MACE-MPA-0 (machine-learned potential) run on trigonal CsTlZn2Sb2 [P-3m1, #164] finished: lowest optical phonon at the zone centre (negative if imaginary) = 38.36 cm⁻¹
SevenNet-l3i5 (machine-learned potential) run on orthorhombic Cu2CdGeTe4 [Ama2, #40] finished: volume = 29 Å³/atom
HSE06 run on monoclinic HfTi2Zn2Al2 [Cm, #8], ordered, space group Cm, 50% unlike pairs finished: calculated band gap = 0.0 eV
vdW-DF run on tetragonal CoNiGa2 [P4mm, #99] finished: calculated band gap = 0.0 eV
BEEF-vdW run on monoclinic CrGeF4 [C2/c, #15], at 3 GPa finished: largest spin moment on one atom = 3.684 μB
N12 run on rhombohedral Cd2HfTiO6 [R3, #146], uniaxially strained by -1.5% along [0001] finished: energy relative to the unstrained cell = 1.528 meV/atom, uniaxial stress, positive in tension = -2.283 GPa
SevenNet-l3i5 (machine-learned potential) run on orthorhombic Ru3Ni5 [Cmmm, #65] finished: lowest optical phonon at the zone centre (negative if imaginary) = 105.0 cm⁻¹
LDA run on γ-TiAl [P4/mmm, #123], under uniaxial strain of +1% in the [001] direction, other dimensions fixed finished: density of states within about 0.2 eV of the Fermi level = 0.919 states/eV per atom, mean Fermi velocity = 3.673 10⁵ m/s, energy relative to the unstrained cell = 0.561 meV/atom, uniaxial stress, positive in tension = 1.803 GPa
PBEsol run on monoclinic K2Zr2O5 [C2/m, #12], cell parameters taken from K2Ti2O5 finished: median energy of the optical transitions = 8.903 eV
r²SCAN run on trigonal Na2BaMnP2O8 [P-3m1, #164] finished: net magnetic moment = 0.4 μB/atom
r²SCAN run on CaWMnP2 [I-4m2], +1% uniaxial strain along [100] (remark: doubtful) finished: energy relative to the unstrained cell = 0.354 meV/atom, uniaxial stress, positive in tension = 0.672 GPa
MN12-SX run on 2H-WTe2 [P63/mmc] finished: calculated band gap = 1.3 eV; vs experiment: WTe2 (6-layer polytype, Pmn21): band gap = 0.03 eV (film, doped, 2 layers, 10 K, ARPES)
PBEsol run on Mo2NiAs [P21/m] finished: formation energy = -0.1 eV/atom
r²SCAN run on hexagonal CaRh3Ge2 [P6/mmm, #191], uniaxially strained by -3% along [0001] (remark: doubtful) finished: energy relative to the unstrained cell = 12.03 meV/atom
r²SCAN run on trigonal Sr3HfTiMnO9 [P3m1, #156] (remark: doubtful) finished: mean electron effective mass = 0.76 m_e
HSE06 run on tetragonal Ca2MgAg4In3 [P-4m2, #115] finished: density of states within about 0.2 eV of the Fermi level = 0.469 states/eV per atom